HfSiS (P4/nmm): calculated and measured properties

Resistivity at 300 K
- experiment: 33 μΩ cm (PbFCl-type tetragonal, single crystal, in the basal plane, 300 K, electrical transport)
- calculated, GGA-PBEsol: 15.76 μΩ cm
- calculated, r²SCAN: 16.92 μΩ cm

Band gap
- experiment: 0 eV (PbFCl-type tetragonal, metallic, no gap)
- calculated, GGA-PBEsol: 0.00 eV
- calculated, optB86b-vdW: 0.00 eV
- calculated, LAK: 0.00 eV
- calculated, r²SCAN: 0.00 eV
- calculated, rev-vdW-DF2: 0.00 eV
- calculated, WC: 0.00 eV
- calculated, LDA: 0.00 eV
- calculated, LDA (VWN): 0.00 eV
- calculated, rVV10: 0.00 eV
- calculated, HSE: 0.00 eV
- calculated, AM05: 0.00 eV
- calculated, PBE+D3(BJ): 0.00 eV
- calculated, GGA-PBE: 0.00 eV
- calculated, revPBE: 0.00 eV

Volume
- experiment: 16.52 Å³/atom (diffraction)
- calculated, PBE+D3(BJ): 16.17 Å³/atom
- calculated, AM05: 16.07 Å³/atom
- calculated, rVV10: 17.09 Å³/atom
- calculated, optB86b-vdW: 16.53 Å³/atom
- calculated, GGA-PBE: 16.68 Å³/atom
- calculated, optB88-vdW: 16.74 Å³/atom
- calculated, GGA-PBEsol: 16.18 Å³/atom
- calculated, MACE-MPA-0 (machine-learned potential): 16.55 Å³/atom
- calculated, RPBE: 17.06 Å³/atom
- calculated, r²SCAN: 16.63 Å³/atom
- calculated, BLYP: 17.71 Å³/atom
- calculated, PET-OMat-S+D3(BJ) (machine-learned potential): 16.17 Å³/atom
- calculated, PET-OMat-S (machine-learned potential): 16.72 Å³/atom
- calculated, LDA: 15.87 Å³/atom

Lattice constant c
- experiment: 8 Å (diffraction)
- calculated, GGA-PBEsol: 7.92 Å
- calculated, r²SCAN: 8.026 Å
- calculated, GGA-PBE: 8.1 Å
- calculated, PBE+D3(BJ): 7.932 Å

Lattice constant a
- experiment: 3.52 Å (tetragonal PbFCl type)
- calculated, r²SCAN: 3.518 Å
- calculated, GGA-PBE: 3.526 Å
- calculated, GGA-PBEsol: 3.502 Å
- calculated, PBE+D3(BJ): 3.497 Å